{"compound": "trigonal RuAgKCl6", "space_group": "P312", "system": "Se incorporated on the Cl sublattice (Se_Cl), 5.56% Se doping", "method": "hybrid DFT (HSE06)", "remark": "doubtful", "calculated widest gap near the Fermi level [eV]": 0.846}
{"compound": "BiSbSeTe2", "system": "Br incorporated on the Te sublattice (Br_Te) (next to 3 Bi) in a sheet, 7.14% Br doping", "method": "HSE12s", "remark": "doubtful: the k-mesh, or the interpolation on it, may be too coarse", "calculated widest gap near the Fermi level [eV]": 0.887, "net spin moment of the cell [μB]": 1}
{"compound": "Sr2Sb2O7 weberite", "system": "F incorporated on the O sublattice (F_O) (site 2 of 3), 1-in-28 replacement", "measured": "undoped Sr2Sb2O7 (Imma): band gap 3.86 eV (powder, UV-vis diffuse reflectance)", "method": "hybrid DFT (HSE06)", "calculated widest gap near the Fermi level [eV]": 2.832, "calculated gap between filled and empty levels [eV]": 0.000}
{"compound": "rhombohedral In7Te10", "space_group": "R32", "system": "Fe incorporated on the Te sublattice (Fe_Te) (site 5 of 5), 1-in-20 replacement", "method": "hybrid DFT (HSE06)", "calculated widest gap near the Fermi level [eV]": 0.650, "calculated gap between filled and empty levels [eV]": 0.650, "net spin moment of the cell [μB]": 2, "largest spin moment on one atom [μB]": 3.185}
{"compound": "monoclinic ordered Cd0.25Zn0.75S", "space_group": "Cm", "system": "neutral vacant S site (Va_S) (site 3 of 4), 32-atom supercell", "measured": "Cd0.25Zn0.75S (alloy, P63mc): band gap 3.2 eV (film, optical absorption)", "method": "DFT (r2SCAN)", "calculated widest gap near the Fermi level [eV]": 1.944, "calculated gap between filled and empty levels [eV]": 1.944}
{"compound": "RbFeS2O8", "space_group": "P-3", "method": "DD-PBE0", "remark": "not the ground state", "calculated widest gap near the Fermi level [eV]": 4.881, "calculated gap between filled and empty levels [eV]": 4.881, "largest spin moment on one atom [μB]": 4.276}
{"compound": "monoclinic CdAg2SiS3Te", "space_group": "Cm", "method": "hybrid DFT (HSE06)", "calculated widest gap near the Fermi level [eV]": 1.539, "calculated gap between filled and empty levels [eV]": 1.539}
{"compound": "wurtzite-derived Mg2PN3", "system": "Sb incorporated on the Mg sublattice (Sb_Mg), 1-in-16 replacement", "measured": "undoped Mg2PN3 (Cmc21): band gap 5.3 eV (powder, N K-edge X-ray emission and absorption spectroscopy)", "method": "hybrid DFT (HSE06)", "calculated widest gap near the Fermi level [eV]": 1.455, "calculated gap between filled and empty levels [eV]": 1.455, "net spin moment of the cell [μB]": 1, "largest spin moment on one atom [μB]": 0.175}
{"compound": "monoclinic Ti2CuO5", "space_group": "C2/c", "system": "neutral vacant O site (Va_O) (3-fold site), 32-atom supercell", "method": "DFT (r2SCAN)", "remark": "doubtful: the moment doesn't fit the electron count, so bands are partly filled on this k-mesh", "calculated widest gap near the Fermi level [eV]": 0.401, "calculated gap between filled and empty levels [eV]": 0.000}
{"compound": "tetragonal PdRb3F5", "space_group": "P4/mbm", "system": "Br incorporated on the F sublattice (Br_F) (next to 4 Rb), 1-in-20 replacement", "method": "SCAN0", "calculated widest gap near the Fermi level [eV]": 5.420, "calculated gap between filled and empty levels [eV]": 5.420}
{"compound": "monoclinic ordered Cd0.5Zn0.5Se", "space_group": "C2", "system": "neutral vacant Zn site (Va_Zn) (site 1 of 3), 36-atom supercell", "measured": "undoped Cd0.5Zn0.5Se (alloy, F-43m): band gap 2.1 eV (experimental value quoted from Adachi's 2009 compilation)", "method": "AM05", "remark": "doubtful: the moment doesn't fit the electron count, so bands are partly filled on this k-mesh", "calculated widest gap near the Fermi level [eV]": 0.952, "calculated gap between filled and empty levels [eV]": 0.000}
{"compound": "rhombohedral IrKS2", "space_group": "R3m", "method": "rev-vdW-DF2", "calculated widest gap near the Fermi level [eV]": 1.115, "calculated gap between filled and empty levels [eV]": 1.115}